DFT results

crystal  symmetry  system  method  remark  average volume per atom [A^3/atom]  expt.
monoclinic gallium aluminum nitride GaAl3N4  Pm  Pm atomic arrangement with 42% mixed pairs  DFT (PBE)  -  10.9  -
Hf2GeSiO8  P3m1  -  MACE-MPA-0 (machine-learned potential)  -  24.2  -
orthorhombic Cu8SbAs3  Amm2  biaxially strained by -0.5% in the (010) plane  r2SCAN meta-GGA  -  14.5  -
tetragonal Mn-Fe-Co compound MnFeCo2  I-4m2  -  MEAM (force field)  not the ground state  11.5  -
rhombohedral zinc hafnium tin oxide Zn2HfSnO6  R3  uniaxial strain ∥ [11-20]: -0.5%  DFT (PBEsol)  -  11.4  -
tetragonal SiGe  I-4m2  -  PET-OMat-S (machine-learned potential)  -  17.4  -
tetragonal Cd2SeTe  P-4m2  -  Stillinger-Weber (force field)  -  30.7  -
orthorhombic GaBAsSb  Pmm2  uniaxial strain ∥ [100]: +1.5%  DFT (PBE)  -  21.3  -
trigonal indium aluminum arsenide In2AlAs3  P3m1  -  DFT (PBE)  -  27.5  -
wurtzite HgTe  P63mc  -  r2SCAN meta-GGA  -  35.6  HgTe (F-43m): volume = 33.70 Å³/atom (diffraction)
Cd3HgS3Se  Pm  -  DFT (PBEsol)  -  25.8  -
tetragonal strontium titanium tin oxide Sr3Ti2SnO9  P4/mmm  uniaxial strain ∥ [100]: +1.2%  DFT (PBE)  -  12.9  -
triclinic Nb4O5S5  P-1  -  DFT (PBEsol)  -  22.6  -
monoclinic tungsten iron nickel boride W4FeNiB4  C2/m  -  SevenNet-l3i5 (machine-learned potential)  -  10.4  -
tetragonal TlInClBr  P4mm  -  DFT-LDA  -  26.9  -
rhombohedral In3Ga4N2As5  R3m  -  r2SCAN meta-GGA  -  21.5  -
Th3B2C3  P2/m  +1% uniaxial strain along [001]  r2SCAN meta-GGA  -  16.3  -
orthorhombic Al3PAs2  Imm2  uniaxial strain ∥ [010]: -1.5%  PBE+D3  -  22.3  -
tetragonal hafnium zirconium nitride Hf4ZrN5  I4/m  biaxially strained by -0.8% in the (001) plane  r2SCAN meta-GGA  -  11.5  -
HfTi4N5  I4/m  +3% uniaxial strain along [001]  GFN1-xTB (tight binding)  -  9.4  -
monoclinic scandium aluminum gallium arsenide Sc2AlGa3As6  Cm  pressure: 1.5 GPa  DFT (PBE)  -  20.3  -
beta-quartz silica  -  -  SevenNet-0 (machine-learned potential)  -  14.0  volume = 13.23 Å³/atom (diffraction)
monoclinic Ge4SSe2Te  Pm  -  DFT-LDA  -  22.3  -
Sr4Ti3O10  I4/mmm  -0.8% uniaxial strain along [100]  DFT (PBEsol)  -  12.4  -